Calculated properties

Q: What does PBE give for the (010) facet of Al2N3Ru (Pmmn, No. 59) (6.2 Å thick layer)?
A: The theoretical band gap is 0.00 eV.

Task: estimate the HSE06@PBE result for the (0001) surface of α-quartz SiO2 (P3221) (5.5 Å film).
Answer: theoretical band gap 5.42 eV
When bulk SiO2 (quartz, P3121) is measured, the band gap is 9.0 eV (approximate).

Task: estimate the GLLB-SC result for a 2D form of ZrNBr (zirconium nitride bromide) (Pmmn, No. 59) (N = 2 layers).
Answer: theoretical band gap 3.51 eV

Q: What does HSE06 give for a 2D form of BiSbSe2Te (R3m, No. 160) (1-layer)?
A: The theoretical band gap is 1.22 eV.
Experimentally, bulk BiSbSe2Te (tetradymite solid solution, R-3m) has a band gap of 0.3 eV (77 K, scanning tunneling spectroscopy).

Task: estimate the HSE06 result for alpha-PbO2-type stannic oxide.
Answer: theoretical band gap 2.54 eV
In experiments on SnO2 (Pbcn), the band gap is 3.74 eV (film, optical transmission).

Task: estimate the PBE result for the (110) surface of AlN (F-43m) (7.7 Å film).
Answer: theoretical band gap 2.36 eV
When bulk AlN (zinc blende, F-43m) is measured, the band gap is 5.34 eV (indirect).

Q: What does AM05 give for the (100) facet of GeSi3TaTi (C2, No. 5) (8.4 Å thick layer)?
A: The theoretical band gap is 0.00 eV.

Task: estimate the PBEsol result for a (111) film of NbIr3 (about 9 Å thick).
Answer: theoretical band gap 0.00 eV

Q: What does PBE give for the (010) facet of TiW (Cmmm, No. 65) (11.4 Å thick layer)?
A: The theoretical band gap is 0.00 eV.

Task: estimate the PBE result for the (010) facet of ZnTiO3 (zinc metatitanate) (Pna2_1, No. 33) (10.2 Å thick layer).
Answer: theoretical band gap 2.66 eV
Experiment gives bulk ZnTiO3 (R-3) a band gap of 3.06 eV.

Q: What does LDA give for the (010) surface of MgZn3O4 (Amm2) (11.9 Å film) (remark: doubtful: the gap is so narrow that the bands may be crossed or inverted)?
A: The theoretical band gap is 0.08 eV.
As measured, MgZn3O4 (alloy, P63mc) has a band gap of 3.83 eV (film, optical absorption).

Q: What does PBE give for SnSi2GeO8 (Pm)?
A: The theoretical band gap is 2.02 eV.

Q: What does r2SCAN+rVV10 give for CoP2 (cobalt diphosphide) (P2_1/c, No. 14)?
A: The theoretical band gap is 0.57 eV.
In experiments on CoP2 (P21/c), the band gap is 0.34 eV (powder, temperature dependence of resistivity).

Task: estimate the WC result for HO3Zr2 (Pn-3m, No. 224).
Answer: theoretical band gap 0.00 eV

Task: estimate the PBE result for the (100) facet of HfN4Ti2Zr (I4/mmm, No. 139) (11.0 Å thick layer).
Answer: theoretical band gap 0.00 eV

Task: estimate the PBEsol result for the (101) surface of tetragonal BaNi2As2 (I4/mmm) (7.7 Å film).
Answer: theoretical band gap 0.00 eV
When bulk BaNi2As2 (I4/mmm) is measured, the band gap is 0 eV (metallic, no gap).

Task: estimate the LDA result for the (110) facet of zinc-blende aluminium phosphide (F-43m, No. 216) (9.6 Å thick layer).
Answer: theoretical band gap 0.92 eV
Experimentally, bulk AlP (zincblende, F-43m) has a band gap of 2.41 eV (298 K, indirect).

Q: What does PBE+D3(BJ) give for a 2D form of BiGa2SbTe6 (Pm, No. 6) (N = 2 layers)?
A: The theoretical band gap is 0.27 eV.

Task: estimate the HSE03 result for a 2D form of 1T-tin(IV) selenide (P-3m1, No. 164) (1-layer).
Answer: theoretical band gap 1.23 eV
As measured, bulk SnSe2 (CdI2 type (C6), P-3m1) has a band gap of 1.0 eV (indirect).

Q: What does PBE give for the (100) facet of Mg3O5Zn2 (C2/m, No. 12) (17.3 Å thick layer)?
A: The theoretical band gap is 0.00 eV.

Q: What does BLYP give for the (010) surface of W3SiGe5 (Fmm2) (21.2 Å film)?
A: The theoretical band gap is 0.00 eV.

Task: estimate the PBE result for the (100) facet of LaO8Si2Ta (I-4m2, No. 119) (6.9 Å thick layer).
Answer: theoretical band gap 3.19 eV

Q: What does HSE06@PBE give for a 2D form of 4H-tin(IV) sulfide (1-layer)?
A: The theoretical band gap is 2.37 eV.
As measured, bulk SnS2 (4-layer polytype, P63mc) has a band gap of 2.22 eV (optical absorption).

Q: What does WC give for a (001) film of AuAl (about 12 Å thick)?
A: The theoretical band gap is 0.00 eV.